Crystal; Symmetry; System; measured; Functional; Remark; Highest Γ-point phonon frequency [1/cm]
BaPdCdGa; R3m; under uniaxial strain of -2% in the [0001] direction; -; PET-OMAD-S (machine-learned potential); without LO-TO splitting; 173
VAu; Pmma; -; -; PET-OMAD-S (machine-learned potential); without LO-TO splitting; 248
gamma′-Fe3PtN; -; -; -; PBEsol; without LO-TO splitting; 626
ScHfN; P-6m2; -; -; PBEsol; without LO-TO splitting; 579
dicopper tin trisulfide; Imm2; under 12 GPa; -; LDA; without LO-TO splitting; 413
strontium metaborate; Cccm; -; -; PBEsol; without LO-TO splitting; 1225
Ti2Au; I4/mmm; -; -; r2SCAN; without LO-TO splitting; 308
wurtzite ZnO; P63mc; -; highest zone-centre phonon 552 cm⁻¹ (the silent B1 mode, at 10 K, by inelastic neutron scattering, on a single crystal); r2SCAN; without LO-TO splitting; 544
davemaoite (calcium metasilicate); Pm-3m; ε = +2% along [001], all other strain components zero; -; HSE06; without LO-TO splitting; 731
Ag3Ga; Pm-3m; -1.6% (111) biaxial strain; -; r2SCAN; without LO-TO splitting; 176
OsGa3; P42/mnm; -1.2% (001) biaxial strain; -; PBEsol; without LO-TO splitting; 325
SiTe2; I-42d; -; -; r2SCAN; without LO-TO splitting; 378
B3N2P; Imm2; +1.2% (100) biaxial strain; -; GFN1-xTB (tight binding); without LO-TO splitting; 951
Ni3Si2; R-3m; -; -; r2SCAN; without LO-TO splitting; 462
ZrVP; I4/mmm; -; -; PBEsol; without LO-TO splitting; 383
Heusler TiCu2Al; -; -0.8% (001) biaxial strain; -; PET-OMat-S (machine-learned potential); without LO-TO splitting; 288